Simulation summary

Within r2SCAN+SOC, Cu7 Si1 in Fm$\bar{3}$m, cubic is found to have a volume per atom of 11.5 A^3/atom. F6 Rh1 Zn1 in R$\bar{3}$, rhombohedral was studied in HISS, where its volume per atom equals 12.9 A^3/atom. Within GGA-PBEsol, La2 O6 Sn1 Sr1 in R$\bar{3}$, rhombohedral (-1.5% uniaxial strain along [11-20]) is found to have a volume per atom of 15.4 A^3/atom. Nb2 V1 W3 in P4/mmm, tetragonal was studied in TPSS, where its volume per atom equals 16.0 A^3/atom. Within CHGNet 0.3.0 (machine-learned potential), T′-phase La$_{2}$CuO$_{4}$ (-0.75% biaxial strain in the (100) plane) is found to have a volume per atom of 14.5 A^3/atom. Experimentally, unstrained La2CuO4 (Cmce) has a volume of 13.58 Å³/atom (diffraction). Within r2SCAN+D3(BJ)-ATM, B1 C3 Nb2 Ta2 W4 in Cm, monoclinic is found to have a volume per atom of 13.2 A^3/atom. Within GGA-PBEsol, Bi1 Ca1 H1 Mg1 in P4/nmm, tetragonal is found to have a volume per atom of 21.3 A^3/atom. Within GGA-PBEsol, HfIrPdIn in F-43m is found to have a volume per atom of 17.0 A^3/atom. Within HSE, LaCo2SiGe in I4mm is found to have a volume per atom of 16.2 A^3/atom. Within PET-OMat-S (machine-learned potential), Pt1 Rh1 in R$\bar{3}$m, rhombohedral is found to have a volume per atom of 14.8 A^3/atom. Within r2SCAN+rVV10, Al2 As1 In2 P3 in P3m1, trigonal is found to have a volume per atom of 23.4 A^3/atom. Within PET-OMAD-S (machine-learned potential), Hf1 Sc1 Zn2 in Fm$\bar{3}$m, cubic is found to have a volume per atom of 17.6 A^3/atom.